Simulation summary

* InAlAs₂ (space group P1, #1), Ti substituting for In (site 2 of 3), 1-in-6 replacement: DFT-PBEsol net μ_spin per cell 0.999 μB, largest local magnetic moment (spin contribution) 0.717 μB
* SnGeSi₁₀ (space group Pm, #6): DFT-PBEsol polycrystalline longitudinal elastic wave velocity vl 7.193 km/s, aggregate shear-wave velocity VS 4.237 km/s, ΘD (elastic) 504.2 K
* TiReFeCo(110) slab (space group P4mm, #99), 6.2 Å thick layer: DFT (LDA) average nearest-neighbor distance 2.379 Å, separation of the film's two opposite outermost atomic planes 4.390 Å, separation of the closest pair of atoms 2.334 Å
* Sc₃Al₂N₅ (space group C2/m, #12): DFT (r2SCAN) density 4.177 g/cm3, average nearest-neighbor distance 2.078 Å, lattice parameter a 9.591 Å, lattice parameter b 4.402 Å, length of lattice vector c 6.772 Å, lattice angle β of the conventional cell 134.0 degrees
* Ni2AsBi (space group P-6m2): DFT-PBE (remark: doubtful: it includes the strain energy of another functional's geometry) ΔEf -0.02 eV atom⁻¹
* TiMoTe4 (space group P-6m2): rev-vdW-DF2 lattice parameter a 3.624 Å, length of lattice vector c 13.77 Å
* WTiO4 (space group I-4m2), (100) surface, 3.9 Å film: DFT (r2SCAN) (remark: doubtful: it includes the strain energy of another functional's geometry) E_surf 0.91 J/m²
* indium monotelluride, thin film exposing the (110) face, approximately 11 Å thick, with Cd on the outermost In sites: DFT-PBE work function Φ 4.27 eV
* MgCdI₄, 2D form: PW91 VBM depth below vacuum 6.30 eV
* trigonal lithium niobate: DFT-PBEsol average volume per atom 10.5 Å³ per atom; vs observed: volume 10.55 Å³/atom (diffraction)
* aluminum bromide (space group C2/m, #12), 2D form, 2L: PBE+D3(BJ) average nearest-neighbor distance 2.509 Å, thickness between the outermost atoms 9.155 Å, average interlayer distance d 6.260 Å
* InSbSe₃ (space group R3m, #160), 2D form, 1-layer-thick film: PBE+D3(BJ) average nearest-neighbor distance 2.771 Å, thickness between the outermost atoms 6.592 Å, lattice parameter a 4.001 Å